First-principles data

trigonal Se in P3₁21, no. 152, at p = 4 GPa by r2SCAN+D3(BJ) → lattice parameter along the a axis 3.952 Å, c-axis length 5.095 Å, volumetric mass density 5.707 g/cc, (V − V0)/V0 -14.94 %; vs expt.: Se (α, blue, hexagonal, P3121) at ambient pressure: density 4.79 g/cm³ (293 K); Se (γ, P3121) at ambient pressure: a = 4.36, c = 4.96 Å
Al4 In2 N3 P3 in P3m1, no. 156 by r²SCAN → lattice parameter along the a axis 3.631 Å, c-axis length 17.79 Å, volumetric mass density 3.863 g/cc, mean nearest-neighbour distance 2.113 Å
cobalt silicide Co₃Si in P6₃/mmc, no. 194, +1.2% uniaxial strain parallel to [0001] by r²SCAN → lattice parameter along the a axis 4.879 Å, c-axis length 3.956 Å, volumetric mass density 8.344 g/cc, mean nearest-neighbour distance 2.427 Å, shortest Co nearest-neighbour distance 2.426 Å, maximum first-shell bond length around cobalt 2.445 Å; vs expt.: unstrained Co3Si (P63/mmc): a = 4.98, c = 4.07 Å (powder)
Ta2CuPdAl2 in C2/m by r²SCAN → lattice parameter along the a axis 8.599 Å, cell parameter along the b axis 5.108 Å, c-axis length 4.987 Å, volumetric mass density 10.88 g/cc, mean nearest-neighbour distance 2.631 Å, β angle of the conventional unit cell 125.2 °